DFT results

GaSn2Sb (I-42d), (110) surface, 11.2 Å film / HSEsol / density of states N(E) averaged over approximately E$_F$ ± 0.2 eV: 0.077 states/eV per atom
Cd$_2$ZnSSe$_2$ (Pm, #6) / r2SCAN meta-GGA / a-axis length: 7.219 Å / cell length b: 4.129 Å / lattice parameter c: 10.22 Å
Ta$_2$N (P$\bar{3}$1m, #162) / N12 (remark: doubtful: it includes the strain energy of another functional's geometry) / ΔE$_f$: -0.90 eV atom⁻¹ [experiment: formation enthalpy -270.7 kJ/mol, or -0.9352 eV/atom (298.15 K, combustion bomb calorimetry)]
MgRhIn2 (Cmcm), neutral In vacancy, 24-atom cell, from the pure elements / BEEF-vdW (remark: doubtful: it includes the strain energy of another functional's geometry) / E$_f$: 0.75 eV
CoPt$_8$ (I4/mmm, #139) / OFR2 / calculated band gap: 0.00 eV
MgSn$_4$Te$_5$ (R$\bar{3}$m, #166) / PET-MAD-S 1.6 (machine-learned potential) / Hill-averaged shear modulus G$_H$: 21.55 GPa / E$_{VRH}$: 54.62 GPa / stiffness matrix element C11: 64.12 GPa / stiffness matrix element C12: 23.25 GPa / stiffness matrix element C13: 29.32 GPa / stiffness matrix element C33: 60.43 GPa
Nb$_2$Au$_3$ (I4/mmm, #139), (110)-oriented surface, 4.1 Å film / HSE06 hybrid DFT / calculated band gap: 0.00 eV
Rh$_3$Ga$_4$ (R$\bar{3}$m, #166), neutral rhodium-site vacancy (11-fold site), 28-atom cell, Rh-rich / SevenNet-0 (machine-learned potential) / E$_f$: 1.26 eV